Simulation summary

Compound & Symmetry & Case & Theory & Remark & Result & experiment \\
\hline
GaAl$_{2}$NP$_{2}$ & P3m1 & - & DFT-r2SCAN & - & lowest optical phonon at the zone centre (negative if imaginary) 87.03 cm⁻¹ & - \\
HfNbCr$_{4}$ & F-43m & +3% biaxial strain in the (110) plane, other dimensions held & DFT-HSE06 & - & calculated band gap 0.0 eV & - \\
SrPtAs & P6$_{3}$/mmc & - & DFT-HSE06 & - & density of states within about 0.2 eV of the Fermi level 0.541 states/eV per atom & - \\
Y3ScAg6 & Amm2 & - & DFT-PBEsol & - & energy of formation -0.3 eV per atom & - \\
HgPb2I4 & C2/m & - & DFT-PBEsol & - & volume 47 Å³ per atom & - \\
LaZnSi & I4$_{1}$md & - & HISS & - & volume 22 Å³ per atom & - \\
rutile stannic oxide & P4$_{2}$/mnm & +1.2% biaxial strain in the (110) plane & rigid-ion Morse (force field) & - & volume 12 Å³ per atom & unstrained SnO2 (P42/mnm): volume 11.92 Å³/atom (diffraction) \\
Ta2Pt & I4/mcm & - & PET-OMat-S (machine-learned potential) & - & energy of formation -0.4 eV per atom & - \\
CaCu2SiSe4 & I-42m & - & SevenNet-0 (machine-learned potential) & doubtful: it relaxed to a cell whose proportions differ from the given one's by over 8% & elastic constant C11 90.52 GPa; elastic constant C12 56.97 GPa; elastic constant C13 44.15 GPa; elastic constant C33 38.76 GPa; elastic constant C44 15.40 GPa & - \\
CaBi$_{2}$SnO$_{6}$ & R3 & -0.5% uniaxial strain along [11-20] & DFT-r2SCAN & - & static permittivity 38 & - \\
In4TeN3 & Pm-3m & - & DFT-r2SCAN & - & energy of formation 0.8 eV per atom & - \\
KNa$_{2}$BiO$_{4}$ & I-42m & - & DFT-r2SCAN & - & hole mass (harmonic mean over directions) 1.576 m_e & - \\
FrInTe$_{2}$ & P6$_{3}$/mmc & - & PET-MAD-S 1.6 (machine-learned potential) & - & elastic constant C44 14.46 GPa; Poisson's ratio (Hill average) 0.305; longitudinal speed of sound in a polycrystal 2.668 km/s; transverse speed of sound in a polycrystal 1.414 km/s; elastic Debye temperature 139.6 K & - \\
AgScTe$_{2}$ & P-4m2 & - & MS2 & doubtful: it includes the strain energy of another functional's geometry & energy of formation -0.6 eV per atom & - \\
GaAl$_{3}$N$_{2}$P$_{2}$ & P3m1 & - & WC & - & shear modulus (Hill average) 52.12 GPa; Young's modulus (Hill average) 136.2 GPa; elastic constant C11 183.4 GPa; elastic constant C12 75.45 GPa; elastic constant C13 76.62 GPa; elastic constant C33 238.2 GPa & - \\
GaAlBAs3 & P3m1 & at 10 GPa & DFT-r2SCAN & - & change in volume -9.196 % & - \\